First-principles data

Calculations on SrCaMg4Sb4 [C2/m, monoclinic] with PBEsol yield a volume per atom of 28.8 Å³ per atom.

Calculations on rhombohedral Sb [R-3m] (+1% biaxial strain in the (10-10) plane) with PBE yield a volume per atom of 32.9 Å³ per atom. Experimentally, unstrained Sb (R-3m) has a volume of 30.21 Å³/atom (299 K, diffraction).